| compound | space group | system | method | mean atomic volume [Å3/atom] | measured |
|---|---|---|---|---|---|
| Hf4PbC2Se | P-6m2, no. 187 | - | DFT (r2SCAN) | 16.9 | - |
| AuS2Cl | C222_1, no. 20 | -0.5% uniaxial strain along [100] | r²SCAN+D3(BJ) | 24.2 | - |
| C6H6N4O2 | P-1, no. 2 | -1% biaxial strain in the (100) plane | r²SCAN+D3(BJ) | 8.9 | unstrained C6H6N4O2 (P-1): volume = 9.31 Å³/atom (153 K, diffraction) |
| CdGa3 | Cmmm, no. 65 | +2% uniaxial strain along [010] | DFT (PBEsol) | 18.9 | - |